Simulation summary

As2SeOBr2 (space group Pm) by TASK -> harmonic mean of the directional hole effective masses 1.092 m0
Cd4MgSe5 (space group I-4) by r2SCAN meta-GGA -> harmonic mean of the directional hole effective masses 0.313 m0
C8H6N2O2Se4 (space group P-1) by DFT-LDA -> harmonic mean of the directional hole effective masses 0.445 m0
PbZn2O3 (space group Immm), at 2.5 GPa by AM05 -> harmonic mean of the directional hole effective masses 0.760 m0
KSbN2 (space group Fd-3m) by r²SCAN+rVV10 (remark: doubtful) -> harmonic mean of the directional hole effective masses 1.562 m0
MgCdTe2 (space group P-4m2) by r2SCAN meta-GGA -> harmonic mean of the directional hole effective masses 0.347 m0, Voigt–Reuss–Hill shear modulus 13.90 GPa, VRH Young's modulus 37.30 GPa, elastic tensor component C11 61.87 GPa, elastic tensor component C12 22.68 GPa
triclinic tetrathiafulvalene (C6H4S4), at 3 GPa by r²SCAN+D3(BJ) -> harmonic mean of the directional hole effective masses 1.694 m0
CH7P7O4 (space group Pc), +2% equibiaxial strain in (100), other strain components zero by r²SCAN+D3(BJ)-ATM -> harmonic mean of the directional hole effective masses 1.524 m0
Ba2ZnWO6 (space group Fm-3m), on the lattice of Sr2ZnWO6 by DFT (PBEsol) (remark: doubtful) -> harmonic mean of the directional hole effective masses 0.747 m0
Y2SeO6 (space group I-42m), -1% biaxial strain in the (110) plane by r2SCAN meta-GGA (remark: doubtful) -> harmonic mean of the directional hole effective masses 1.821 m0
ordered Ga0.4Al0.6P (space group R3m), +1.2% axial strain in the [11-20] direction by DFT (PBEsol) -> harmonic mean of the directional hole effective masses 0.289 m0, energy relative to the unstrained structure 1.117 meV atom⁻¹, longitudinal stress in uniaxial tension (+) or compression (−) 1.508 GPa
C7H10O5 (space group P1) by rVV10 (remark: doubtful) -> harmonic mean of the directional hole effective masses 5.200 m0
Ba3Lu2Se6 (space group I4/mmm) by vdW-DF-C09 -> harmonic mean of the directional hole effective masses 0.533 m0
ordered Zn0.5Cd0.5P4 (space group P-1) by r2SCAN meta-GGA (remark: doubtful: the gap is so narrow that the bands may be inverted) -> harmonic mean of the directional hole effective masses 0.181 m0
HfZrGeO6 (space group P3m1) by DFT (PBEsol) -> harmonic mean of the directional hole effective masses 0.977 m0
silver cyanide (space group P6mm) by rev-vdW-DF2 -> harmonic mean of the directional hole effective masses 1.339 m0, elastic tensor component C11 19.62 GPa, elastic tensor component C12 5.77 GPa, elastic tensor component C13 4.05 GPa, elastic tensor component C33 490.5 GPa
InAl7As7P (space group Cm), +1.5% biaxial strain in the (100) plane by r2SCAN meta-GGA -> harmonic mean of the directional hole effective masses 0.275 m0, energy relative to the unstrained structure 5.331 meV atom⁻¹, average in-plane normal stress (+ tensile, − compressive) 2.415 GPa
ordered Cd0.5Mg0.5O (space group I-42d) by SCAN -> harmonic mean of the directional hole effective masses 0.993 m0
TeAsI (space group C2) by LAK -> harmonic mean of the directional hole effective masses 0.581 m0
ordered BiSb2O4Br0.5Cl0.5 (space group I4/mmm), with the lattice vectors of In2Sb4O8BrCl by AM05 -> harmonic mean of the directional hole effective masses 0.588 m0
MgPbZn4Te6 (space group P3m1) by GLLB-SC -> harmonic mean of the directional hole effective masses 0.398 m0
tetragonal zircon bismuth vanadate, -1.2% (001) biaxial strain by DFT (PBEsol) -> harmonic mean of the directional hole effective masses 0.716 m0, energy relative to the unstrained structure 2.895 meV atom⁻¹, average in-plane normal stress (+ tensile, − compressive) -2.451 GPa
GeSSe (space group P6_3mc) by LAK -> harmonic mean of the directional hole effective masses 0.589 m0
Na4HgP2 (space group R-3m), -0.75% axial strain in the [0001] direction by DFT (PBEsol) -> harmonic mean of the directional hole effective masses 0.728 m0, energy relative to the unstrained structure 0.358 meV atom⁻¹, longitudinal stress in uniaxial tension (+) or compression (−) -0.475 GPa
IrN2 (space group P21/c) by MS1 -> harmonic mean of the directional hole effective masses 0.400 m0
CrSeBr (space group C2/m) by r²SCAN+rVV10 -> harmonic mean of the directional hole effective masses 1.821 m0, largest local spin magnetic moment μ_spin 3.080 Bohr magnetons
C8H18N2Te4 (space group C2/m), at 1 GPa by revTPSS -> harmonic mean of the directional hole effective masses 3.675 m0
NaTl2TaSe4 (space group I-42m) by r2SCAN meta-GGA (remark: doubtful) -> harmonic mean of the directional hole effective masses 0.884 m0
nickel tantalate (space group Cmmm) by r2SCAN meta-GGA (remark: not the ground state) -> harmonic mean of the directional hole effective masses 2.782 m0, largest local spin magnetic moment μ_spin 1.671 Bohr magnetons, median energy of optical transitions 6.699 eV, relative energy E_rel (reference: P42/mnm ordering) 51.16 meV atom⁻¹ [experimental value: NiTa2O6 (P42/mnm): ordered moment 1.6 μB (for Ni, 1.5 K, neutron powder diffraction)]
Pb4SnSe2Te3 (space group Imm2), +1.5% (010) biaxial strain by WC -> harmonic mean of the directional hole effective masses 0.130 m0
Cs2CdSbH (space group P21/m) by HSE06 hybrid DFT (remark: doubtful) -> harmonic mean of the directional hole effective masses 2.352 m0
Pb3HgS4 (space group P1) by MS-PBEl (remark: doubtful) -> harmonic mean of the directional hole effective masses 0.227 m0